With r²SCAN, we obtain for a neutral O vacancy in MgCr2O4 (I41/amd) (28-atom cell) a theoretical largest energy gap near the Fermi level of 1.839 eV and a theoretical energy gap between occupied and unoccupied states of 1.839 eV. In the lab, MgCr2O4 (Fd-3m) shows a band gap of 3.1 eV (nanostructure).
Calculations on substitutional nitrogen on the carbon site (site 4 of 5) in SnSi4C5 (#160) (1 of 15 replaced) with SCAN yield a theoretical largest energy gap near the Fermi level of 0.648 eV and a theoretical energy gap between occupied and unoccupied states of 0.000 eV.
Calculations on Sn2GeSi3N8 (#44) with HSE06@PBE yield a theoretical largest energy gap near the Fermi level of 2.520 eV and a theoretical energy gap between occupied and unoccupied states of 2.520 eV.
With LDA, we obtain for a neutral O vacancy (next to 1 Mg and 3 Zn) in MgZn3O4 (Pmm2) (under -1% of biaxial strain in the (001) plane, 32-atom cell) a theoretical largest energy gap near the Fermi level of 2.143 eV and a theoretical energy gap between occupied and unoccupied states of 2.143 eV. Experiment gives Mg0.25Zn0.75O (alloy, wurtzite, P63mc) a band gap of 3.8 eV (film, 300 K, optical absorption).
Calculations on SiGeO4 (#65) (-2.25% (001) epitaxial strain, {001} in tetragonal indexing) with HSE06@PBE yield a theoretical largest energy gap near the Fermi level of 5.413 eV and a theoretical energy gap between occupied and unoccupied states of 5.413 eV.
Calculations on substitutional carbon on the nitrogen site in GaAl3N4 (#215) (1 of 16 replaced) with HSEsol yield a theoretical largest energy gap near the Fermi level of 3.218 eV, a theoretical energy gap between occupied and unoccupied states of 0.000 eV, a total spin magnetic moment of the cell of 1 Bohr magnetons and a maximum spin magnetic moment on a single atom of 0.291 Bohr magnetons. As measured, Al0.75Ga0.25N (alloy, wurtzite, P63mc) has a band gap of 5.25 eV (film, 300 K, deep-UV photoluminescence).
Calculations on an atomically thin sheet of P with revTPSS yield a theoretical largest energy gap near the Fermi level of 2.003 eV and a theoretical energy gap between occupied and unoccupied states of 2.003 eV.
Calculations on Bi substituting for Sn in 2H-SnS2 (P-3m1) (under -2.4% of biaxial strain in the (0001) plane, 1 in 9) with vdW-DF-C09 yield a theoretical largest energy gap near the Fermi level of 0.680 eV and a theoretical energy gap between occupied and unoccupied states of 0.000 eV. Experimentally, SnS2 (P-3m1) has a band gap of 2.28 eV (single crystal, p-type, halogen-free vapor transport, 5% excess sulfur).
With PBEsol, we obtain for HfZr3O8 (#121) a theoretical largest energy gap near the Fermi level of 4.117 eV and a theoretical energy gap between occupied and unoccupied states of 4.117 eV.
With HSE06@PBE, we obtain for In substituting for Ga (next to 3 As and 1 P) in GaAlPAs (P3m1) (1 in 8) a theoretical largest energy gap near the Fermi level of 1.757 eV and a theoretical energy gap between occupied and unoccupied states of 1.757 eV.
Calculations on Sn substituting for Al in YAlO3 (R32) (1 in 8) with HSE06 yield a theoretical largest energy gap near the Fermi level of 2.746 eV, a theoretical energy gap between occupied and unoccupied states of 1.260 eV, a total spin magnetic moment of the cell of 1 Bohr magnetons and a maximum spin magnetic moment on a single atom of 0.156 Bohr magnetons.
Calculations on substitutional arsenic on the selenium site (site 3 of 3) in MoWSSe3 (#156) (1 of 12 replaced) with LDA yield a theoretical largest energy gap near the Fermi level of 0.462 eV and a theoretical energy gap between occupied and unoccupied states of 0.000 eV.
With PBE, we obtain for a neutral Sn vacancy in HfSnO4 (Cmmm) (under +1.6% of biaxial strain in the (100) plane ({110} on the underlying tetragonal axes), 24-atom cell) a theoretical largest energy gap near the Fermi level of 2.371 eV and a theoretical energy gap between occupied and unoccupied states of 0.000 eV.
With PBE+D3(BJ), we obtain for a neutral interstitial lithium atom in Al3InP4 (#215) (calculated in a cell of 32 atoms) a theoretical largest energy gap near the Fermi level of 1.758 eV and a theoretical energy gap between occupied and unoccupied states of 0.000 eV.
With RPBE, we obtain for a neutral interstitial hydrogen atom in spinel CdIn2O4 (calculated in a cell of 28 atoms) a theoretical largest energy gap near the Fermi level of 0.838 eV and a theoretical energy gap between occupied and unoccupied states of 0.000 eV.
With revPBE, we obtain for P substituting for Se in Tl3VSe4 (I-43m) (25% P) a theoretical largest energy gap near the Fermi level of 0.559 eV and a theoretical energy gap between occupied and unoccupied states of 0.000 eV.
With HSE06@PBE, we obtain for neutral antisite boron on the phosphorus sublattice in B3NP2 (#44) (calculated in a cell of 30 atoms) a theoretical largest energy gap near the Fermi level of 0.840 eV and a theoretical energy gap between occupied and unoccupied states of 0.840 eV.
Calculations on Cu2O (Pn-3m) with PBE0 yield a theoretical largest energy gap near the Fermi level of 2.708 eV and a theoretical energy gap between occupied and unoccupied states of 2.708 eV. In the lab, it shows a band gap of 2.17 eV (0 K).
With PBE, we obtain for LiBiSn2O6 (#146) a theoretical largest energy gap near the Fermi level of 2.550 eV and a theoretical energy gap between occupied and unoccupied states of 2.550 eV.
Calculations on Ga5AlP3As3 (#6) with HSE06@PBE yield a theoretical largest energy gap near the Fermi level of 1.877 eV and a theoretical energy gap between occupied and unoccupied states of 1.877 eV.
Calculations on a neutral O interstitial in W2S3Se (P3m1) (24-atom cell) with HSE06 yield a theoretical largest energy gap near the Fermi level of 1.245 eV and a theoretical energy gap between occupied and unoccupied states of 1.245 eV.
Calculations on MgZn2O3 (#4) with HSE06@PBE yield a theoretical largest energy gap near the Fermi level of 3.099 eV and a theoretical energy gap between occupied and unoccupied states of 3.099 eV. Measurements on MgZn2O3 (alloy, P63mc) find a band gap of 3.99 eV (film, optical transmission).
Calculations on As substituting for Ge (next to 3 Ge and 1 Si) in Ge7Si5 (P1) (1 in 21) with LDA yield a theoretical largest energy gap near the Fermi level of 0.485 eV and a theoretical energy gap between occupied and unoccupied states of 0.000 eV.
Calculations on In5AlN6 (P3m1) with B3LYP yield a theoretical largest energy gap near the Fermi level of 1.535 eV and a theoretical energy gap between occupied and unoccupied states of 1.535 eV.